Simulation summary

Ag₂Cl₈MnRb (P1̄) by r2SCAN+U+rVV10 → computed smallest valence-to-conduction band separation at the same k-point 0.45 eV
Cs2AgSbCl6 double perovskite (Fm-3m) by HSE06 hybrid DFT → computed smallest valence-to-conduction band separation at the same k-point 3.26 eV, computed band gap with SOC 2.10 eV, computed minimum direct band gap with spin-orbit coupling 3.16 eV
AgF₅Rh (C2/c) by r2SCAN meta-GGA → computed smallest valence-to-conduction band separation at the same k-point 0.22 eV
Cs₃Se₈SnU₃ (R3̄m) by HSE06 hybrid DFT → computed smallest valence-to-conduction band separation at the same k-point 0.85 eV
Cl₄CsCuNa₂ (Cmcm) by HSE06 hybrid DFT → computed smallest valence-to-conduction band separation at the same k-point 4.32 eV, computed band gap with SOC 4.24 eV
F₆MgNaTl (P4₂nm) by HSE06 hybrid DFT → computed smallest valence-to-conduction band separation at the same k-point 5.57 eV, computed band gap with SOC 5.44 eV, computed minimum direct band gap with spin-orbit coupling 5.55 eV
Rb2CaNiF6 (Fm-3m) by HSE06 hybrid DFT → computed smallest valence-to-conduction band separation at the same k-point 6.67 eV
PbCd2Ni2O6 (C2/m) by HSE06 hybrid DFT → computed smallest valence-to-conduction band separation at the same k-point 1.58 eV, computed band gap with SOC 1.59 eV
ClHSeTl₂ (P2₁/m) by HSE06 hybrid DFT → computed smallest valence-to-conduction band separation at the same k-point 2.14 eV, computed band gap with SOC 1.77 eV, computed minimum direct band gap with spin-orbit coupling 1.93 eV
Ag₂BaGeS₂Se₂ (C2) by r2SCAN+rVV10 → computed smallest valence-to-conduction band separation at the same k-point 0.72 eV
Cu₂F₉FeK₃ (P3̄m1) by HSE06 hybrid DFT → computed smallest valence-to-conduction band separation at the same k-point 1.80 eV
AuNa₂Rb₃Sb₂ (R3̄m) by HSE06 hybrid DFT → computed smallest valence-to-conduction band separation at the same k-point 1.92 eV, computed band gap with SOC 1.19 eV, computed minimum direct band gap with spin-orbit coupling 1.76 eV
BiLaNi (F4̄3m) by HSE06 hybrid DFT → computed smallest valence-to-conduction band separation at the same k-point 1.38 eV, computed band gap with SOC 0.37 eV, computed minimum direct band gap with spin-orbit coupling 0.93 eV
orthorhombic O₅V₂ (Pmmn) by HSE06 hybrid DFT → computed smallest valence-to-conduction band separation at the same k-point 3.63 eV, computed band gap with SOC 3.26 eV [measured: smallest direct gap = 2.3 eV (powder, diffuse reflectance), optical gap = 2.31 eV (powder, diffuse reflectance)]
La₂MnSe₅Sn (Cmc2₁) by HSE06 hybrid DFT → computed smallest valence-to-conduction band separation at the same k-point 1.02 eV, computed band gap with SOC 0.94 eV
RbTlCo2Br8 (P-1) by HSE06 hybrid DFT → computed smallest valence-to-conduction band separation at the same k-point 1.75 eV, computed band gap with SOC 1.73 eV
AcBrO₈Re₂ (C2/m) by r2SCAN meta-GGA → computed smallest valence-to-conduction band separation at the same k-point 3.13 eV, computed band gap with SOC 2.89 eV
NdO₈Se₂Tl (C2/m) by HSE06 hybrid DFT (remark: 4f levels left out) → computed smallest valence-to-conduction band separation at the same k-point 5.64 eV, computed band gap with SOC 5.36 eV, computed minimum direct band gap with spin-orbit coupling 5.60 eV
CoGeLiZr (F4̄3m) by HSE06 hybrid DFT → computed smallest valence-to-conduction band separation at the same k-point 2.44 eV, computed band gap with SOC 1.71 eV
AcGaSe₂ (P2₁/m) by HSE06 hybrid DFT → computed smallest valence-to-conduction band separation at the same k-point 2.52 eV, computed band gap with SOC 2.28 eV, computed minimum direct band gap with spin-orbit coupling 2.50 eV
Bi₂CaS₄ (R3̄m) by HSE06 hybrid DFT → computed smallest valence-to-conduction band separation at the same k-point 1.86 eV, computed band gap with SOC 1.14 eV, computed minimum direct band gap with spin-orbit coupling 1.14 eV
BrF₂KPb (Cmcm) by HSE06 hybrid DFT → computed smallest valence-to-conduction band separation at the same k-point 5.34 eV, computed band gap with SOC 4.70 eV, computed minimum direct band gap with spin-orbit coupling 4.82 eV
NaLiCl2 (P4/mmm) by HSE06 hybrid DFT → computed smallest valence-to-conduction band separation at the same k-point 6.95 eV, computed band gap with SOC 6.91 eV
C₁₁H₁₃ClN₂O₂ (P2₁) by r2SCAN+rVV10 → computed smallest valence-to-conduction band separation at the same k-point 3.46 eV
Sr2CuUS5 (Cmc21) by r2SCAN meta-GGA → computed smallest valence-to-conduction band separation at the same k-point 0.28 eV, computed band gap with SOC 0.11 eV
K₃Nd₂Se₆Y (C2/m) by HSE06 hybrid DFT (remark: 4f levels left out) → computed smallest valence-to-conduction band separation at the same k-point 3.12 eV
Fr₂S₅U₂ (Cmce) by HSE06 hybrid DFT → computed smallest valence-to-conduction band separation at the same k-point 1.97 eV
Nb₄O₁₅Sr₃Ti (Pc) by HSE06 hybrid DFT → computed smallest valence-to-conduction band separation at the same k-point 4.15 eV, computed band gap with SOC 3.65 eV
TiNb2O7 (Cm) by HSE06 hybrid DFT → computed smallest valence-to-conduction band separation at the same k-point 2.79 eV, computed band gap with SOC 2.79 eV
CsBiFeCl6 (C2) by HSE06 hybrid DFT → computed smallest valence-to-conduction band separation at the same k-point 3.81 eV, computed band gap with SOC 3.10 eV
AgMoO₆Ti (P1) by r2SCAN meta-GGA → computed smallest valence-to-conduction band separation at the same k-point 0.65 eV
C₁₂H₂₂O₄Pb (P1̄) by HSE06 hybrid DFT → computed smallest valence-to-conduction band separation at the same k-point 5.75 eV, computed band gap with SOC 5.26 eV, computed minimum direct band gap with spin-orbit coupling 5.32 eV